DFT results

1. cubic LaFeO3 (Pm-3m): MACE-MPA-0 (machine-learned potential) V/N 12.3 Å³/atom; vs experimental value: LaFeO3 (Pnma): volume 12.10 Å³/atom (50 K, diffraction)
2. AuNi3Sn4 (Pmma): PBEsol V/N 18.1 Å³/atom
3. MgSiAs2 (P3m1): PET-OMat-S (machine-learned potential) V/N 24.7 Å³/atom
4. Pb3HfSn2O9 (P4/mmm): PBE V/N 14.1 Å³/atom
5. La5Pb3 (P63/mcm): PBE+D3(BJ) V/N 34.5 Å³/atom
6. Ca5ZnO6 (P-6m2), ε_biax = +1.5% in the (0001) plane: r2SCAN V/N 16.1 Å³/atom
7. NaCl-type YSe, ε_biax = -2.4% in the (001) plane: r2SCAN+SOC V/N 22.9 Å³/atom; vs experimental value: unstrained YSe (Fm-3m): volume 23.76 Å³/atom (diffraction)
8. NaY2FeO6 (R-3), ε_[0001] = +1.5%, uniaxial: PBEsol V/N 11.9 Å³/atom
9. CsCl-type FeAl, ε_biax = -1.2% in the (001) plane: CHGNet 0.3.0 (machine-learned potential) V/N 11.7 Å³/atom; vs experimental value: unstrained FeAl (Pm-3m): volume 12.32 Å³/atom (diffraction)
10. InBNAs (P3m1): LDA V/N 13.9 Å³/atom
11. Cu2Fe2AsSb (P4mm): PET-OMat-S (machine-learned potential) V/N 14.9 Å³/atom
12. Ru2AlNi (P2/m), under 5 GPa pressure: PBEsol V/N 12.5 Å³/atom
13. BaPbO2 (P4/mmm): r2SCAN V/N 19.6 Å³/atom
14. CoNiSi2 (Pmm2): PBE V/N 11.5 Å³/atom
15. MnS (R-3m): MS2 V/N 16.9 Å³/atom; vs experimental value: MnS (F-43m): volume 21.95 Å³/atom (diffraction)
16. SbGa2N3 (P3m1): LDA V/N 12.8 Å³/atom
17. GaSbN2 (P3m1), at 0.5 GPa: PBE V/N 16.6 Å³/atom
18. MgZn6O7 (C2/m): LDA V/N 9.3 Å³/atom
19. ThPt5 (P6/mmm): PBEsol V/N 18.1 Å³/atom
20. GeSi2O6 (C222), ε_biax = -1% in the (100) plane: rigid-ion Morse (force field) V/N 14.7 Å³/atom
21. ZrSnS2Se2 (C2), ε_[010] = +3%, uniaxial: PBEsol (remark: doubtful: it relaxed to a cell whose proportions differ from the given one's by over 8%) V/N 29.1 Å³/atom
22. SrPbZr2O6 (P4/mmm): PBEsol V/N 14.2 Å³/atom
23. Sr2HfSnO6 (P4/mmm): PBEsol V/N 13.6 Å³/atom
24. Pb3CGe2 (Cm): PET-MAD-S 1.6 (machine-learned potential) V/N 27.3 Å³/atom
25. Ta2O5 (Pmmn), +1.5% uniaxial strain along [001]: PBEsol V/N 14.0 Å³/atom; vs experimental value: unstrained Ta2O5 (Pmmm): volume 12.73 Å³/atom (diffraction)
26. BaZrO3 (I4/mcm): rigid-ion Morse (force field) (remark: doubtful) V/N 14.8 Å³/atom; vs experimental value: BaZrO3 (Pm-3m): volume 14.73 Å³/atom (diffraction)
27. CaGa2 (P63/mmc), ε_biax = +1% in the (0001) plane: PET-OMat-S (machine-learned potential) V/N 21.8 Å³/atom
28. Ni2In-type Cu2In, under 6 GPa pressure: AM05 V/N 14.2 Å³/atom
29. CSi9 (Imm2): GFN1-xTB (tight binding) V/N 19.4 Å³/atom
30. LiBr (Pm-3m): vdW-DF2 V/N 23.4 Å³/atom; vs experimental value: LiBr (Fm-3m): volume 20.81 Å³/atom (diffraction)
31. KSn2 (Fd-3m): TPSS V/N 32.0 Å³/atom
32. Sr2TiSnO6 (Fm-3m), at 6 GPa: PBE V/N 12.6 Å³/atom